First-principles data

## tetragonal Rb2TaBr2I4 in No. 139
WC results
remark: doubtful: a missing or small moment may come from starting with too little spin, or none
near-Fermi-level density of states (DOS, window half-width ≈ 0.2 eV): 0.945 states/eV per atom

## MnRu5 in Amm2
DFT (PBEsol) results
near-Fermi-level density of states (DOS, window half-width ≈ 0.2 eV): 0.901 states/eV per atom

## hexagonal Co2Au2GaSb in No. 187
MS1 results
near-Fermi-level density of states (DOS, window half-width ≈ 0.2 eV): 0.734 states/eV per atom

## tetragonal Co3Al4 in No. 139, -0.75% equibiaxial strain in (001)
DFT (PBEsol) results
near-Fermi-level density of states (DOS, window half-width ≈ 0.2 eV): 0.662 states/eV per atom
near-EF spin polarization: -34.20 %
largest atomic spin magnetic moment: 0.945 μB
magneto-crystalline anisotropy energy per atom (positive values indicate an easy axis): -0.061 meV per atom
MAE per unit volume (positive for easy-axis anisotropy): -0.792 MJ/m³
orbital contribution to the magnetic moment of the most magnetic element: 0.037 μB

## Rh5Fe in P4/mmm
WC results
remark: not the ground state
near-Fermi-level density of states (DOS, window half-width ≈ 0.2 eV): 1.277 states/eV per atom
near-EF spin polarization: 3.86 %
largest atomic spin magnetic moment: 2.350 μB
orbital contribution to the magnetic moment of the most magnetic element: 0.073 μB

## orthorhombic W4IrPt3 in No. 42, -0.8% uniaxial strain parallel to [010]
DFT (PBEsol) results
near-Fermi-level density of states (DOS, window half-width ≈ 0.2 eV): 0.548 states/eV per atom
energy relative to the unstrained structure: 1.738 meV per atom
uniaxial stress σ (positive in tension): -4.724 GPa

## Ni3Fe in Pmmn, -1% biaxial strain in the (001) plane
DFT (PBEsol) results
near-Fermi-level density of states (DOS, window half-width ≈ 0.2 eV): 0.847 states/eV per atom
near-EF spin polarization: -58.80 %
largest atomic spin magnetic moment: 2.696 μB
energy relative to the unstrained structure: 2.444 meV per atom
avg. in-plane stress (+ = tension): -4.092 GPa
experiment: unstrained Ni3Fe (Pm-3m): ordered moment 2.75 μB (for Fe, neutron diffraction)

## cubic GdNi4In in No. 216
PBEsol+U results
near-Fermi-level density of states (DOS, window half-width ≈ 0.2 eV): 0.685 states/eV per atom
near-EF spin polarization: 8.33 %
largest atomic spin magnetic moment: 7.044 μB

## tetragonal MgLa2 in No. 139
DFT (PBEsol) results
near-Fermi-level density of states (DOS, window half-width ≈ 0.2 eV): 1.190 states/eV per atom
mean carrier speed at the Fermi energy: 3.472 10⁵ m/s
modulus of rigidity (Hill average): 15.93 GPa
polycrystalline Young's modulus (Hill): 40.81 GPa
C11: 47.19 GPa
C12: 23.30 GPa

## Pd6CoAl2 in Fmmm
OFR2 results
near-Fermi-level density of states (DOS, window half-width ≈ 0.2 eV): 0.413 states/eV per atom
near-EF spin polarization: -23.08 %
largest atomic spin magnetic moment: 1.996 μB

## tetragonal Hf3FeIr2 in No. 123, constrained to the Hf3FeCo2 lattice
DFT (r2SCAN) results
near-Fermi-level density of states (DOS, window half-width ≈ 0.2 eV): 0.468 states/eV per atom
near-EF spin polarization: 51.23 %
largest atomic spin magnetic moment: 1.663 μB

## In4BiTe3 in I4/mmm
hybrid DFT (HSE06) results
near-Fermi-level density of states (DOS, window half-width ≈ 0.2 eV): 0.331 states/eV per atom

## trigonal WTa2S2Te4 in No. 156
vdW-DF-cx results
near-Fermi-level density of states (DOS, window half-width ≈ 0.2 eV): 0.935 states/eV per atom

## RbTlZn2Bi2 in P-3m1
DFT (PBEsol) results
near-Fermi-level density of states (DOS, window half-width ≈ 0.2 eV): 0.102 states/eV per atom
modulus of rigidity (Hill average): 12.83 GPa
polycrystalline Young's modulus (Hill): 32.96 GPa
C11: 61.05 GPa
C12: 27.71 GPa
C13: 16.95 GPa

## tetragonal InRhCo2C in No. 123, constrained to the MgRhCo2C lattice
PBEsol+SOC results
near-Fermi-level density of states (DOS, window half-width ≈ 0.2 eV): 0.459 states/eV per atom
largest atomic spin magnetic moment: 0.000 μB

## hexagonal Lu2AsTe in No. 194
WC results
near-Fermi-level density of states (DOS, window half-width ≈ 0.2 eV): 0.415 states/eV per atom

## Ni3Cu2 in R-3m
DFT (LDA) results
near-Fermi-level density of states (DOS, window half-width ≈ 0.2 eV): 1.169 states/eV per atom
near-EF spin polarization: -64.05 %
largest atomic spin magnetic moment: 0.587 μB

## rhombohedral BiCoO3 in No. 160
optB88-vdW results
near-Fermi-level density of states (DOS, window half-width ≈ 0.2 eV): 0.723 states/eV per atom
near-EF spin polarization: -69.70 %
largest atomic spin magnetic moment: 1.240 μB
experiment: BiCoO3 (tetragonal, P4mm): ordered moment 3.24 μB (for Co)

## rhombohedral Ba2N in No. 166
DFT (LDA) results
near-Fermi-level density of states (DOS, window half-width ≈ 0.2 eV): 0.676 states/eV per atom
mean carrier speed at the Fermi energy: 2.771 10⁵ m/s

## orthorhombic WIrCo2 in No. 63
DFT (r2SCAN) results
near-Fermi-level density of states (DOS, window half-width ≈ 0.2 eV): 0.486 states/eV per atom
near-EF spin polarization: 11.62 %
largest atomic spin magnetic moment: 0.943 μB

## tetragonal NpPt2Ge2 in No. 139
DFT (LDA) results
remark: not the ground state
near-Fermi-level density of states (DOS, window half-width ≈ 0.2 eV): 2.315 states/eV per atom
near-EF spin polarization: 61.81 %
largest atomic spin magnetic moment: 3.518 μB

## monoclinic HfNbSe2Te2 in No. 12
rev-vdW-DF2 results
near-Fermi-level density of states (DOS, window half-width ≈ 0.2 eV): 0.496 states/eV per atom

## KNiCl3 in Pm-3m, on the lattice of KHgCl3
DFT (PBEsol) results
near-Fermi-level density of states (DOS, window half-width ≈ 0.2 eV): 0.445 states/eV per atom
near-EF spin polarization: -39.94 %
modulus of rigidity (Hill average): 4.84 GPa
polycrystalline Young's modulus (Hill): 11.30 GPa
C11: 6.68 GPa
C12: 5.16 GPa

## cubic Lu3InC in No. 221, -0.8% equibiaxial strain in (110)
LAK results
near-Fermi-level density of states (DOS, window half-width ≈ 0.2 eV): 0.095 states/eV per atom

## tetragonal SiTe2 in No. 140
DFT (LDA) results
remark: doubtful
near-Fermi-level density of states (DOS, window half-width ≈ 0.2 eV): 0.383 states/eV per atom

## rhombohedral In2BiSe in No. 166, constrained to the In2BiTe lattice
HSEsol results
near-Fermi-level density of states (DOS, window half-width ≈ 0.2 eV): 0.353 states/eV per atom
mean carrier speed at the Fermi energy: 10.01 10⁵ m/s

## Sr2Au4AgSn3 in P-4m2, +2% biaxial strain in the (001) plane, other dimensions held
DFT (PBEsol) results
near-Fermi-level density of states (DOS, window half-width ≈ 0.2 eV): 0.370 states/eV per atom
energy relative to the unstrained structure: 8.542 meV per atom
avg. in-plane stress (+ = tension): 2.712 GPa

## cubic TiCo5 in No. 216, +1.5% equibiaxial strain in (001)
DFT (r2SCAN) results
remark: doubtful
near-Fermi-level density of states (DOS, window half-width ≈ 0.2 eV): 1.057 states/eV per atom
near-EF spin polarization: -56.18 %
largest atomic spin magnetic moment: 1.921 μB
orbital contribution to the magnetic moment of the most magnetic element: 0.071 μB
energy relative to the unstrained structure: 3.786 meV per atom
avg. in-plane stress (+ = tension): 3.081 GPa

## monoclinic PbZnSSe in No. 10
DFT (r2SCAN) results
near-Fermi-level density of states (DOS, window half-width ≈ 0.2 eV): 0.179 states/eV per atom

## cubic LiMn3C in No. 221
MS-PBEl results
near-Fermi-level density of states (DOS, window half-width ≈ 0.2 eV): 0.397 states/eV per atom
near-EF spin polarization: -34.10 %
largest atomic spin magnetic moment: 2.862 μB

## orthorhombic TaGeW2Si2 in No. 38, constrained to the HfGeW2Si2 lattice
DFT (r2SCAN) results
near-Fermi-level density of states (DOS, window half-width ≈ 0.2 eV): 0.518 states/eV per atom

## BaAl2SnO6 in P4/mmm, at 8 GPa
BEEF-vdW results
near-Fermi-level density of states (DOS, window half-width ≈ 0.2 eV): 0.219 states/eV per atom